Computed values

Compound	Symmetry	System	Method	Remark	Result	measured
Au3 Cu3 Sn2	Amm2	-4.5% uniaxial strain along [010]	PET-OMat-S (machine-learned potential)	-	E(ε) − E(0) 4.102 meV per atom; tension-positive uniaxial stress -1.236 GPa	-
Co1 Ge2 Si2 W1	P4/mmm	-	r2SCAN meta-GGA	-	density of states N(E) averaged over approximately EF ± 0.2 eV 0.233 states/eV per atom	-
SiO2	P6222	-	WC	doubtful: it includes the strain energy of another functional's geometry	formation energy from the elements -2.76 eV atom⁻¹	SiO2 (phase not stated): formation enthalpy -910.9 kJ/mol (298.15 K, solid)
SrCaVMnO6	Pmmm	-	DFT (PBEsol)	doubtful	density of states N(E) averaged over approximately EF ± 0.2 eV 0.202 states/eV per atom; spin polarisation of the electronic states near the Fermi level -63.08 %; highest spin moment of any atom 2.430 μB	-
ordered Mg0.4Zn0.6O	R3m	-3% uniaxial strain along [0001], other dimensions held	DFT (PBE)	-	direction-averaged hole mass mh (harmonic mean) 0.833 mₑ; E(ε) − E(0) 8.407 meV per atom; tension-positive uniaxial stress -6.563 GPa	-
tetragonal BTO	P4mm	+1% uniaxial strain along [001]	PET-OMAD-S (machine-learned potential)	-	atomic volume 12.8 Å^3/atom	unstrained BaTiO3 (P4mm): volume 12.86 Å³/atom (diffraction)
Se1 Te1 Ti1	-	free-standing 2D crystal	DFT (PBEsol)	-	average distance from each atom to its closest neighbor 2.614 Å; vertical height h between the lowest and highest atoms 3.391 Å; lattice parameter along the a axis 3.537 Å; mean distance d_avg of the 6 nearest atoms from the Ti site 2.659 Å	-
Ba1 Cr2 La1 O6	Pmn2_1	-	PBE+U	-	formation energy from the elements -2.83 eV atom⁻¹	-
ordered In0.4Sc0.6N	R-3m	-	PET-OMAD-S (machine-learned potential)	-	wavenumber of the lowest-lying optical phonon at the Brillouin zone centre (negative if imaginary) 92.38 cm^-1	-
Al2 Co1 Cu1	Fm-3m	-	PET-OMat-S (machine-learned potential)	-	incompressibility 145 GPa	-
GeBi2Te4	R-3m	at 1.5 GPa	rev-vdW-DF2	-	lattice parameter along the a axis 4.319 Å; lattice constant c 40.70 Å; crystal density 7.584 g/cm^3; average distance from each atom to its closest neighbor 3.028 Å; min. Te–1NN distance 2.985 Å; largest Te–ligand distance in the first coordination shell 3.243 Å	GeBi2Te4 (R-3m) at ambient pressure: a = 4.318, c = 41.217 Å (300 K, powder XRD); GeBi2Te4 (trigonal, R-3m) at ambient pressure: density 7.512 g/cm³ (calculated from X-ray cell)
In2Ga3N5	C2	-3% uniaxial strain along [010]	HSE06@PBE	-	calculated E_gap 1.70 eV	In2Ga3N5 (alloy, P63mc): band gap 2.05 eV (film, optical transmission)
Re1 S3 Se1 V1	P3m1	-	optB88-vdW	-	calculated E_gap 0.00 eV	-
CoGe	Pnma	-	DFT (PBE)	-	density of states N(E) averaged over approximately EF ± 0.2 eV 0.814 states/eV per atom	-
Ga2 Pt2 Sr1 Ti1	Imm2	-	PET-OMAD-S (machine-learned potential)	without LO-TO splitting	highest-frequency Γ mode without LO–TO splitting 235 cm^-1	-
Ag1 Ir1 W2	Pmm2	-	MACE-MPA-0 (machine-learned potential)	-	Voigt–Reuss–Hill shear modulus 82.74 GPa; modulus of elasticity (Hill average) 225.6 GPa; Hill-averaged Poisson ratio 0.363; longitudinal sound velocity vl (polycrystalline) 4.659 km/s; transverse acoustic velocity vT in polycrystalline form 2.157 km/s; ΘD (elastic) 289.6 K	-
Ga2 In1 P3	Imm2	-	LAK	doubtful: it includes the strain energy of another functional's geometry	formation energy from the elements -0.53 eV atom⁻¹	-
manganese(II) titanate	R3c	at 2 GPa	r2SCAN meta-GGA	-	highest spin moment of any atom 4.423 μB	MnTiO3 (R3c) at ambient pressure: ordered moment 3.9 μB (for Mn, at 2 K, by neutron diffraction)
Al1 Bi1 In1 P1	R3m	-	HSE06 hybrid DFT	-	calculated E_gap 0.00 eV	-
Co7 Ge16 V6	Fm-3m	-	DFT (PBE)	-	lattice parameter along the a axis 11.84 Å	-
ordered CdS0.5Se0.5	P3m1	-1.5% biaxial strain in the (0001) plane	DFT (PBE)	-	calculated E_gap 0.61 eV	-
Ir3 O8 Ru1	C2/m	+1.5% shear strain between [001] and [100]	TPSS	-	density of states N(E) averaged over approximately EF ± 0.4 eV 0.469 states/eV per atom	-
cubic perovskite cesium lead trifluoride	-	-	DFT (PBEsol)	-	calculated E_gap 2.51 eV	-
Ca2Ti2MnO8	C2/m	-	PET-OMat-S (machine-learned potential)	-	atomic volume 12.4 Å^3/atom	-
B2 sodium iodide	-	-	DFT (PBE)	-	atomic volume 33.6 Å^3/atom	NaI (Fm-3m): volume 33.90 Å³/atom (diffraction)
ZrVCo6	P63/mmc	-	DFT (PBE)	-	net spin moment 0.57 μ_B/atom	-
S5 Se3 V1 W3	P3m1	-	PBE+D3(BJ)	-	density of states N(E) averaged over approximately EF ± 0.4 eV 0.155 states/eV per atom; spin polarisation of the electronic states near the Fermi level -20.73 %; highest spin moment of any atom 0.720 μB	-
germanium monosulfide	-	free-standing 2D crystal, -2.4% biaxial strain in its plane	GLLB-SC	-	direction-averaged hole mass mh (harmonic mean) 0.696 mₑ	-
titanium(IV) sulfide	-	free-standing 2D crystal	DFT (PBE)	doubtful: the smearing may have much effect on the result	average two-dimensional elastic modulus E2D 68.04 N/m	-
scandium monotelluride	P6_3/mmc	-	DFT (PBEsol)	-	atomic volume 24.4 Å^3/atom	volume 24.71 Å³/atom (293 K, diffraction)
HfSiC2	P3m1	-	DFT (PBE)	-	crystal density 7.228 g/cm^3; average distance from each atom to its closest neighbor 1.997 Å; lattice parameter along the a axis 3.314 Å; lattice constant c 16.70 Å; mean distance d_avg of the 4 nearest atoms from the Hf site 2.129 Å	-
B2 N1 Sb1	Amm2	-	rVV10	-	density of states N(E) averaged over approximately EF ± 0.4 eV 0.374 states/eV per atom	-